Simulation summary

- cadmium diarsenide (CdAs$_2$) (space group #98): HSE06 hybrid DFT computed widest band gap in the vicinity of the Fermi level 0.943 eV, computed highest occupied to lowest unoccupied eigenvalue gap 0.943 eV [experiment: band gap = 1.0 eV (tetragonal)]
- Si2CN4 (space group Aea2), Ir substituting for Si, 1 in 8: mBJ (remark: doubtful) computed widest band gap in the vicinity of the Fermi level 1.245 eV
- CdGeTeO6 (space group P312): r²SCAN0 computed widest band gap in the vicinity of the Fermi level 5.069 eV, computed highest occupied to lowest unoccupied eigenvalue gap 5.069 eV
- CdZn7O8 (space group P3m1): MS0 computed widest band gap in the vicinity of the Fermi level 0.476 eV, computed highest occupied to lowest unoccupied eigenvalue gap 0.476 eV
- fergusonite gadolinium orthoniobate, $\mathrm{Ti_{Gd}}$ center, substituted fraction x = 1/4: r²SCAN0 (remark: doubtful) computed widest band gap in the vicinity of the Fermi level 3.814 eV [experiment: GdNbO4 (C2/c): optical gap = 4.93 eV (from a fit that allows for excitons, at an unstated temperature, by diffuse reflectance, on a powder)]
- okayamalite (Ca$_2$B$_2$SiO$_7$), $\mathrm{Bi_{Ca}}$ center, substituted fraction x = 1/8: HSE06 hybrid DFT computed widest band gap in the vicinity of the Fermi level 3.770 eV, computed highest occupied to lowest unoccupied eigenvalue gap 1.842 eV, net spin magnetization integrated over the cell 1 μ_B
- zinc blende boron monophosphide (space group #216): DSH computed widest band gap in the vicinity of the Fermi level 1.970 eV, computed highest occupied to lowest unoccupied eigenvalue gap 1.970 eV [experiment: band gap = 2.0 eV (adamantine, 300 K)]
- KH$_8$N$_3$ (space group #20), $\mathrm{V_{H}}$ (q = 0) center (site 1 of 4), supercell size: 48 atoms: DD-r²SCANH computed widest band gap in the vicinity of the Fermi level 5.535 eV, computed highest occupied to lowest unoccupied eigenvalue gap 5.535 eV, net spin magnetization integrated over the cell 1 μ_B, largest local spin magnetic moment μ$_{spin}$ 0.301 μ_B
- sodium cadmium arsenide (Na$_4$CdAs$_2$) (space group #166), $\mathrm{V_{Na}}$ (q = 0) center (9-fold site), supercell size: 28 atoms: HSE06 hybrid DFT (remark: doubtful: differences from other cells or methods may come from unequal k-meshes, smearings or other settings) computed widest band gap in the vicinity of the Fermi level 0.753 eV, net spin magnetization integrated over the cell 1 μ_B, largest local spin magnetic moment μ$_{spin}$ 0.131 μ_B
- sodium indium rhodium oxide (Na$_2$InRhO$_4$) (space group #10): DD-r²SCANH computed widest band gap in the vicinity of the Fermi level 3.873 eV, computed highest occupied to lowest unoccupied eigenvalue gap 3.873 eV
- AgGaSeTe (space group I212121), As substituting for Te, 1 in 8: r²SCAN+D3(BJ)-ATM computed widest band gap in the vicinity of the Fermi level 0.784 eV, computed highest occupied to lowest unoccupied eigenvalue gap 0.000 eV
- powellite (calcium molybdenum oxide), $\mathrm{Pd_{Mo}}$ center, substituted fraction x = 1/4: r²SCAN+rVV10 computed widest band gap in the vicinity of the Fermi level 1.883 eV, computed highest occupied to lowest unoccupied eigenvalue gap 1.020 eV [experiment: undoped CaMoO4 (I41/a): band gap = 4.76 eV (single crystal, optical absorption edge)]
- chalcopyrite zinc germanium diarsenide, $\mathrm{Ta_{Ge}}$ center, substituted fraction x = 1/8: DD-RSH-CAM (remark: doubtful) computed widest band gap in the vicinity of the Fermi level 0.531 eV [experiment: undoped ZnGeAs2 (chalcopyrite, I-42d): band gap = 1.15 eV (at Γ)]
- strontium cobalt niobium oxide (Sr$_2$CoNbO$_6$) (space group #225), $\mathrm{Sr_{Nb}}$ (q = 0) center, supercell size: 40 atoms: HSE06 hybrid DFT computed widest band gap in the vicinity of the Fermi level 1.482 eV, computed highest occupied to lowest unoccupied eigenvalue gap 1.482 eV, net spin magnetization integrated over the cell 8.997 μ_B, largest local spin magnetic moment μ$_{spin}$ 2.352 μ_B
- francium palladium selenide (Fr$_2$PdSe$_2$) (space group #71), $\mathrm{Pd_{i}}$ (q = 0) center, supercell size: 40 atoms: HISS computed widest band gap in the vicinity of the Fermi level 1.964 eV, computed highest occupied to lowest unoccupied eigenvalue gap 1.964 eV
- potassium lithium aluminum hydride (K$_2$LiAlH$_6$) (space group #225): rSCAN computed widest band gap in the vicinity of the Fermi level 3.007 eV, computed highest occupied to lowest unoccupied eigenvalue gap 3.007 eV
- HfSeH$_2$ (space group #160), $\mathrm{Sb_{Se}}$ center, substituted fraction x = 1/16: r²SCAN+D3(BJ) computed widest band gap in the vicinity of the Fermi level 0.634 eV, computed highest occupied to lowest unoccupied eigenvalue gap 0.000 eV
- 2H-BaNiO3 (space group P63/mmc), Br substituting for O, 5.56% Br: evGW0@r²SCAN computed widest band gap in the vicinity of the Fermi level 1.032 eV, computed highest occupied to lowest unoccupied eigenvalue gap 0.965 eV
- ordered Mg$_{0.25}$Zn$_{0.75}$Se (space group #215), $\mathrm{P_{Se}}$ center, substituted fraction x = 1/16: optB88-vdW computed widest band gap in the vicinity of the Fermi level 1.561 eV, computed highest occupied to lowest unoccupied eigenvalue gap 0.000 eV
- ordered Ge$_{0.0625}$Si$_{0.9375}$ (space group #25): r2SCAN meta-GGA computed widest band gap in the vicinity of the Fermi level 0.735 eV, computed highest occupied to lowest unoccupied eigenvalue gap 0.735 eV
- ZrGe$_2$O$_6$ (space group #15), $\mathrm{La_{Zr}}$ center, substituted fraction x = 1/4: HSE06 hybrid DFT computed widest band gap in the vicinity of the Fermi level 5.004 eV, computed highest occupied to lowest unoccupied eigenvalue gap 0.416 eV, net spin magnetization integrated over the cell 1 μ_B, largest local spin magnetic moment μ$_{spin}$ 0.346 μ_B
- rhombohedral barium titanium oxide, $\mathrm{Cu_{Ti}}$ center, substituted fraction x = 1/9: HSE06 hybrid DFT computed widest band gap in the vicinity of the Fermi level 1.897 eV, computed highest occupied to lowest unoccupied eigenvalue gap 0.000 eV, net spin magnetization integrated over the cell 3 μ_B, largest local spin magnetic moment μ$_{spin}$ 0.992 μ_B [experiment: undoped BaTiO3 (perovskite, P4mm): band gap = 3.22 eV]
- InGaMgO4 (space group R3m): PBE0@PBE computed widest band gap in the vicinity of the Fermi level 4.375 eV, computed highest occupied to lowest unoccupied eigenvalue gap 4.375 eV
- Ba3AlN3 (space group P63/m), neutral Al interstitial, 42-atom cell: DD-r²SCANH computed widest band gap in the vicinity of the Fermi level 0.894 eV, computed highest occupied to lowest unoccupied eigenvalue gap 0.894 eV, net spin magnetization integrated over the cell 1 μ_B, largest local spin magnetic moment μ$_{spin}$ 0.093 μ_B
- TiS2 (space group I4/m), neutral S vacancy (site 1 of 2), 36-atom cell: HSE06 hybrid DFT (remark: doubtful: the moment doesn't fit the electron count, so bands are partly filled on this k-mesh) computed widest band gap in the vicinity of the Fermi level 0.412 eV, computed highest occupied to lowest unoccupied eigenvalue gap 0.000 eV, net spin magnetization integrated over the cell 1 μ_B, largest local spin magnetic moment μ$_{spin}$ 0.526 μ_B [experiment: undoped TiS2 (1T, P-3m1): band gap = 0.17 eV]
- PbB$_2$Se$_4$ (space group #97), $\mathrm{Bi_{Se}}$ center, substituted fraction x = 1/16: HSE06 hybrid DFT computed widest band gap in the vicinity of the Fermi level 0.903 eV, computed highest occupied to lowest unoccupied eigenvalue gap 0.655 eV, net spin magnetization integrated over the cell 1 μ_B, largest local spin magnetic moment μ$_{spin}$ 0.174 μ_B
- hexagonal magnesium boronitride, $\mathrm{Zn_{Mg}}$ center (4-fold site), doped with 4.17% zinc: RS-DDH computed widest band gap in the vicinity of the Fermi level 3.334 eV, computed highest occupied to lowest unoccupied eigenvalue gap 3.334 eV
- ordered CdS$_{0.2}$Se$_{0.8}$ (space group #82): r2SCAN meta-GGA computed widest band gap in the vicinity of the Fermi level 1.127 eV, computed highest occupied to lowest unoccupied eigenvalue gap 1.127 eV
- strontium copper oxide (Sr$_5$Cu$_2$O$_8$) (space group #139): DD-RSH-CAM+SOC computed widest band gap in the vicinity of the Fermi level 3.788 eV, computed highest occupied to lowest unoccupied eigenvalue gap 3.788 eV
- Pb2Bi2S3Po2 (space group P-3m1), neutral He interstitial, 36-atom cell: HSE06 hybrid DFT computed widest band gap in the vicinity of the Fermi level 0.761 eV, computed highest occupied to lowest unoccupied eigenvalue gap 0.761 eV
- Rb2GeF6 (space group P63mc): HSE06 hybrid DFT computed widest band gap in the vicinity of the Fermi level 8.724 eV, computed highest occupied to lowest unoccupied eigenvalue gap 8.724 eV
- ramsdellite titania, $\mathrm{Te_{Ti}}$ center, substituted fraction x = 1/16: r²SCAN0 computed widest band gap in the vicinity of the Fermi level 3.886 eV, computed highest occupied to lowest unoccupied eigenvalue gap 3.886 eV [experiment: undoped TiO2 (tetragonal): band gap = 3.05 eV]